{"formula": "AgIn6Sb", "sg": "P4/mmm, #123", "xc": "MACE-MPA-0 (machine-learned potential)", "remark": "doubtful: it relaxed to a cell whose proportions differ from the given one's by over 8%", "shear modulus (VRH average) [GPa]": 4.44, "Young's modulus (Voigt–Reuss–Hill average) [GPa]": 12.83, "second-order elastic constant C11 [GPa]": 40.77, "second-order elastic constant C12 [GPa]": 36.58, "second-order elastic constant C13 [GPa]": 36.56, "second-order elastic constant C33 [GPa]": 43.72}
{"formula": "Sc4CoAg3", "sg": "P4/mmm, #123", "xc": "PET-OMat-S (machine-learned potential)", "shear modulus (VRH average) [GPa]": 32.28, "Young's modulus (Voigt–Reuss–Hill average) [GPa]": 86.14, "second-order elastic constant C11 [GPa]": 118.7, "second-order elastic constant C12 [GPa]": 64.61, "second-order elastic constant C13 [GPa]": 75.14, "second-order elastic constant C33 [GPa]": 111.8}
{"formula": "Ca3Ga", "sg": "P4/mmm", "xc": "r2SCAN", "density of states within about 0.2 eV of the Fermi energy [states/eV per atom]": 0.739, "average Fermi velocity [10⁵ m/s]": 4.545, "shear modulus (VRH average) [GPa]": 17.37, "Young's modulus (Voigt–Reuss–Hill average) [GPa]": 42.34, "second-order elastic constant C11 [GPa]": 53.70, "second-order elastic constant C12 [GPa]": 5.37}
{"formula": "V2CrC6", "sg": "P6/mmm, #191", "case": "on the lattice of V2CrB6", "xc": "r²SCAN+SOC", "net magnetic moment μ [Bohr magnetons per atom]": 0.57}
{"formula": "Ti2Ir2Co2CdGa", "sg": "P-4m2, #115", "case": "on the lattice of Ti2Ir2Co2ZnGa", "xc": "PBEsol", "bulk modulus B0 [GPa]": 269}
{"formula": "YCoF5", "sg": "C2/c, #15", "xc": "PBEsol", "net magnetic moment μ [Bohr magnetons per atom]": 0.43}
{"formula": "VRh8", "sg": "I4/mmm, #139", "xc": "PET-OMAD-S (machine-learned potential)", "bulk modulus B0 [GPa]": 273}
{"formula": "Ag3LaGa2O6", "sg": "C2/m, #12", "case": "+1% uniaxial strain along [100]", "xc": "HSE06", "cell volume per atom [Å^3/atom]": 14.1}
{"formula": "Zr4Ta2SiC4", "sg": "C2/m, #12", "xc": "vdW-DF-cx", "density of states within about 0.4 eV of the Fermi energy [states/eV per atom]": 0.336}
{"formula": "BeCN2", "sg": "I-42d", "case": "+1.5% biaxial strain in the (001) plane", "xc": "PBE0", "theoretical Eg (direct) [eV]": 6.758}
{"formula": "stannite Cu2CdGeSe4", "case": "+2.4% uniaxial strain along [110], other dimensions held", "xc": "SOGGA", "energy relative to the unstrained structure [meV per atom]": 4.120, "tension-positive uniaxial stress [GPa]": 2.532}
{"formula": "Cd2Zn3Se3Te2", "sg": "Cm, #8", "xc": "rSCAN", "theoretical Eg (direct) [eV]": 1.081}
{"formula": "Hf3Ta2C3N2", "sg": "I4/mmm, #139", "xc": "PBEsol", "minimum optical phonon frequency ω_min at the Γ point (imaginary modes negative) [cm^-1]": 91.75}
{"formula": "C14H12N2S4", "sg": "P-1, #2", "case": "at 2 GPa", "xc": "HSE06+D3", "lattice parameter a [angstrom]": 4.230, "cell length b [angstrom]": 8.686, "unit cell dimension c [angstrom]": 9.215, "volumetric mass density [g/cm³]": 1.718, "mean nearest-neighbour (NN) spacing [angstrom]": 1.195}
{"formula": "PbSn2ZnS4", "sg": "P2/m, #10", "xc": "LDA", "theoretical energy band gap [eV]": 0.00}
{"formula": "Ca3Ga2O6", "sg": "I4/mmm, #139", "case": "+2% uniaxial strain along [100], other dimensions held", "xc": "r2SCAN", "mean nearest-neighbour (NN) spacing [angstrom]": 2.015, "shortest O–X distance (X in the first shell) [angstrom]": 1.858, "distance from O to its farthest first-shell neighbor [angstrom]": 1.958}
{"formula": "V3As2", "sg": "P4/m, #83", "xc": "PBEsol", "lattice parameter a [angstrom]": 9.318, "unit cell dimension c [angstrom]": 3.250, "volumetric mass density [g/cm³]": 7.125, "mean nearest-neighbour (NN) spacing [angstrom]": 2.451, "shortest As–X distance (X in the first shell) [angstrom]": 2.404, "distance from As to its farthest first-shell neighbor [angstrom]": 2.694, "experiment": "a = 9.413, c = 3.336 Å (diffraction)"}
{"formula": "YCuSnS3", "sg": "P21/m, #11", "xc": "HSE06", "cell volume per atom [Å^3/atom]": 22.1}
{"formula": "Mg4VO5", "sg": "I4/m, #87", "case": "spins 120° spiral", "xc": "HSE06", "max. atomic spin moment ms [μB]": 2.624, "total energy difference ΔE relative to the FM-initialised state [meV per V atom]": -31.39}
{"formula": "Yb2AgAuIn4", "sg": "Amm2, #38", "xc": "LDA", "remark": "doubtful", "density of states within about 0.2 eV of the Fermi energy [states/eV per atom]": 0.340}
{"formula": "CeGaO3", "sg": "R-3c, #167", "xc": "r2SCAN", "max. atomic spin moment ms [μB]": 0.974}
{"formula": "corundum-type Mg4Ta2O9", "sg": "P-3c1, #165", "case": "+1.5% biaxial strain in the (0001) plane", "xc": "HSE06+BSE", "lowest direct exciton binding energy [eV]": 0.989, "EX (lowest bright state) [eV]": 5.016, "refractive index at 589 nm including excitonic effects": 1.998}
{"formula": "coesite (SiO2)", "sg": "C2/c", "case": "+2% biaxial strain in the (100) plane", "xc": "Vashishta (force field)", "energy relative to the unstrained structure [meV per atom]": 2.476, "half-trace of the in-plane stress tensor (compression negative) [GPa]": 1.613}
{"formula": "ilmenite-type MgSiO3", "case": "-1.5% uniaxial strain along [1-100]", "xc": "PBEsol", "theoretical Eg (direct) [eV]": 6.240, "experiment": "unstrained MgSiO3 (enstatite, Pbca): band gap 8.8 eV (300 K, normal-incidence specular reflectance)"}